{"compound": "Au₂Se", "space_group": "Pn3̄m, cubic", "method": "DFT-HSE06", "CBM effective mass [m₀]": 0.31}
{"compound": "La2SnBr2", "space_group": "R-3m", "system": "+2% biaxial strain in the (0001) plane, other dimensions held", "method": "HSE06+D3", "calculated bandgap [eV]": 0.7}
{"compound": "Nb5Ag2", "space_group": "I4/mmm", "system": "+2.4% biaxial strain in the (110) plane", "method": "DFT-r2SCAN", "unit-cell edge length a [Å]": 3.359, "c lattice constant [Å]": 22.63, "mass density [g/cm3]": 8.859, "⟨d_NN⟩ [Å]": 2.779, "shortest Ag–X distance (X in the first shell) [Å]": 2.792, "longest Ag–X distance (X = first-shell neighbor) [Å]": 3.359}
{"compound": "BaYCrNiO₅", "space_group": "P4mm, tetragonal", "method": "PET-OMat-S (machine-learned potential)", "elastic tensor component C44 [GPa]": 38.24, "Poisson's ratio (Voigt–Reuss–Hill average)": 0.295, "isotropic aggregate V_P [km/s]": 6.046, "S-wave velocity of the polycrystalline material [km/s]": 3.261, "Debye temperature (elastic) [K]": 459.4}
{"compound": "FrRb₂TaTe₄", "space_group": "P4̄2c, tetragonal", "system": "P222 order with 33% unlike pairs", "method": "DFT-PBEsol", "CBM effective mass [m₀]": 0.77}
{"compound": "LaTlInYSe₄", "space_group": "P2/m, monoclinic", "method": "DFT-r2SCAN", "mass density [g/cm3]": 5.885, "⟨d_NN⟩ [Å]": 3.014, "unit-cell edge length a [Å]": 7.411, "cell parameter along the b axis [Å]": 4.271, "c lattice constant [Å]": 8.073, "conventional unit cell angle β [degrees]": 107.7}
{"compound": "Sr₂LuFeO₆", "space_group": "Fm3̄m, cubic", "method": "PBEsol+U", "cell volume per atom [A^3/atom]": 13}
{"compound": "Al₄As₃N", "space_group": "Pm3̄m, cubic", "method": "LAK", "mean density of states in a window of roughly ±0.2 eV centred on E_F [states/eV per atom]": 0.283}
{"compound": "ordered NaAl₀.₂₅Ga₀.₇₅O₂", "space_group": "P1, triclinic", "method": "GW (G₀W₀@HSE06)", "calculated bandgap [eV]": 6.2}
{"compound": "Pt₃Co₄Ge₄", "space_group": "P3m1, trigonal", "method": "DFT-r2SCAN", "heat of formation [eV/atom]": -0.1}
{"compound": "V₂WNb₂", "space_group": "R3̄m, rhombohedral", "method": "DFT-r2SCAN", "K_0 [GPa]": 204}
{"compound": "SrIn₂", "space_group": "P6/mmm, hexagonal", "method": "DFT (LDA)", "remark": "doubtful", "mean density of states in a window of roughly ±0.2 eV centred on E_F [states/eV per atom]": 0.466}
{"compound": "Ni₃Bi₂Te₂", "space_group": "C2/m, monoclinic", "method": "DFT-PBEsol", "remark": "doubtful: the average over energy may be far from the value at the Fermi level itself, and can even change the other way", "mean density of states in a window of roughly ±0.2 eV centred on E_F [states/eV per atom]": 0.580}
{"compound": "HgAl4As4Se", "space_group": "R3m", "system": "on the lattice of HgGa4As4Se", "method": "DFT-PBEsol", "directionally averaged hole effective mass (harmonic mean) [m₀]": 0.242}
{"compound": "CaMgAg₄Si₂S₈", "space_group": "Amm2, orthorhombic", "method": "r2SCANh", "calculated minimum direct energy gap [eV]": 2.644}
{"compound": "ScSbTe", "space_group": "P4/nmm, tetragonal", "method": "r2SCAN+SOC", "heat of formation [eV/atom]": -1.0}
{"compound": "Ba₂CuCl₆", "space_group": "I4/mmm, tetragonal", "method": "SevenNet-0 (machine-learned potential)", "remark": "without LO-TO splitting", "top zone-centre optical mode [cm-1]": 345}
{"compound": "MgCu₂GeTe₄", "space_group": "Amm2, orthorhombic", "method": "DFT-r2SCAN", "cell volume per atom [A^3/atom]": 29}
{"compound": "delta′-dititanium nitride", "system": "+0.75% biaxial strain in the (110) plane", "method": "DFT-r2SCAN", "unit-cell edge length a [Å]": 4.138, "c lattice constant [Å]": 8.930, "mass density [g/cm3]": 4.768, "⟨d_NN⟩ [Å]": 2.060, "shortest Ti–X distance (X in the first shell) [Å]": 2.060, "longest Ti–X distance (X = first-shell neighbor) [Å]": 2.076, "lab value": "unstrained Ti2N (P42/mnm): density 4.913 g/cm³ (X-ray density); unstrained Ti2N (delta', ThSi2 type, I41/amd): a = 4.198, c = 8.591 Å (298 K, composition about 38 at.% N)"}
{"compound": "ordered Cd₂PdGa₀.₅Al₀.₅", "space_group": "P6̄m2, hexagonal", "system": "+2.4% biaxial strain in the (0001) plane", "method": "DFT-PBEsol", "mean density of states in a window of roughly ±0.2 eV centred on E_F [states/eV per atom]": 0.251, "mean in-plane normal stress in the tension-positive convention [GPa]": 4.792}
{"compound": "CV2", "space_group": "P-3m1", "method": "DFT-PBEsol", "cell volume per atom [A^3/atom]": 11, "lab value": "CV2 (Pbcn): volume 10.99 Å³/atom (diffraction)"}
{"compound": "alpha-Ga₄GeO₈", "space_group": "C2/m, monoclinic", "system": "-3% uniaxial strain along [010]", "method": "DFT-PBEsol", "cell volume per atom [A^3/atom]": 11, "lab value": "unstrained Ga4GeO8 (C2/m): volume 10.84 Å³/atom (diffraction)"}
{"compound": "PbCoS₂", "space_group": "P4/nmm, tetragonal", "system": "spins ferromagnetic", "method": "DFT-r2SCAN", "remark": "doubtful", "magnetization M [μB per atom]": 0.4}
{"compound": "Sc₂GaF₉", "space_group": "P3̄m1, trigonal", "system": "-3.6% uniaxial strain along [0001]", "method": "GLLB-SC", "remark": "doubtful", "directionally averaged hole effective mass (harmonic mean) [m₀]": 1.873}